Simulation summary

| Compound | Space group | Case | experimental value | Functional | Remark | Result |
|---|---|---|---|---|---|---|
| V₂Cr₁₃ | P-1 | - | - | DFT (r2SCAN) | - | number of electrons in occupied 3d states per V atom 3.9; DOS-weighted average of E − E_F over occupied V 3d states -1.37 eV; number of electrons in occupied 3d states per Cr atom 5.1; DOS-weighted average of E − E_F over occupied Cr 3d states -1.94 eV |
| LaCrTiO₆ | P-31c | - | - | r²SCAN+U | - | average volume per atom 12.6 Å^3/atom |
| YNiIr₂Al₄ | R-3m | - | - | DFT (r2SCAN) | - | ratio of absorption cross-section to particle volume for a small sphere suspended in water at wavelengths of 400 to 700 nm 22 μm²/μm³; ratio of absorption cross-section to particle volume for a small sphere suspended in water at wavelengths of 700 to 1350 nm 5.9 μm²/μm³ |
| MnTi₄S₈ | C2/m | - | - | DFT (r2SCAN) | - | shear modulus G 36.2 GPa; Young's modulus 89.1 GPa; Poisson ratio 0.23; crystallographic density D_x 3.38 g/cm3; incompressibility K 51.8 GPa; A^U 1.4 |
| Rb₃Ho₃US₈ | R-3m | - | - | r²SCAN+rVV10 | - | effective mass of electrons 4.70 m_0 |
| CaPdAl | Imma | - | - | DFT (r2SCAN) | - | ΔE_f -0.72 eV/atom |
| VNi₂Al₃ | P4/mmm | - | - | DFT (r2SCAN) | - | hyperbolic spectral bandwidth Δ(ħω) 0.00 eV; absorptive part ε_2 of the interband dielectric function averaged from 800 to 2500 nm 36 |
| Ta₂RhCu | P4mm | - | - | DFT (r2SCAN) | - | unscreened intraband plasma energy 3.76 eV; minimum principal-axis bare plasma energy ħω_p,min 2.51 eV; lowest plasmon energy 17.26 eV; opaque-surface solar absorptance α_sol 44 %; daylight transmission at 10 nm thickness 18 %; hyperbolic spectral bandwidth Δ(ħω) 0.00 eV |
| VO2 | P-1 | - | band gap = 0.6 eV (infrared micro-reflectance and micro-ellipsometry) | hybrid DFT (HSE06) | - | theoretical electronic band gap 2.41 eV |
| CsRbOsF₆ | P312 | 189Os Mössbauer spectrum | - | DFT (r2SCAN) | - | Os isomer shift relative to a ¹⁸⁹Ir source 1.55 mm/s |
| Rh3Zn | I4/mmm | - | - | DFT (r2SCAN) | metallic, and in good metals electrons carry most of the heat | κ_e (Wiedemann–Franz, 300 K) 65 W/m·K; B/G 2.34; longitudinal elastic wave velocity (v_l) 5.68 km/s; shear wave velocity 2.96 km/s; average acoustic velocity 3.32 km/s; T_D 414 K; minimal lattice thermal conductivity (k_min) 1.1 W/m·K |
| Zr4Fe2In5 | P2/m | - | - | DFT (r2SCAN) | - | net spin moment 0.17 Bohr magnetons per atom |
| calcium pyrotantalate (Ca₂Ta₂O₇) | P2₁ | - | - | DFT (r2SCAN) | - | DOS effective mass m_d* of the conduction band 1.7 m_0; effective density of states at the conduction band edge at 300 K 5.6e+19 cm^-3; CB1–CB2 separation 0.10 eV; m_h 5.0 m_0; DOS effective mass m*_DOS (holes) 4.3 m_0; effective DOS N_v (T = 300 K) 2.3e+20 cm^-3 |
| BaSrAl₄O₈ | P-31m | - | - | r²SCAN with spin–orbit coupling | - | magnitude of the valence-band spin splitting 0.00 meV; spin-splitting parameter α of the valence band 0.00 eV Å; conduction-electron spin splitting 0.00 meV; linear spin-splitting coefficient of the conduction band 0.00 eV Å |
| C₇H₁₉CoN₁₂ | P-1 | - | - | hybrid DFT (HSE06) | - | theoretical direct gap E_g^dir 3.60 eV; theoretical E_g^SOC 3.57 eV |
| Rb₂KTl₃Br₆ | C2/m | - | - | r²SCAN+rVV10 | - | m* of holes at 25° from the c-axis 3.3 m_0; b-axis hole effective mass 4.3 m_0; effective mass of holes at an angle of 12° to [101] 6.9 m_0 |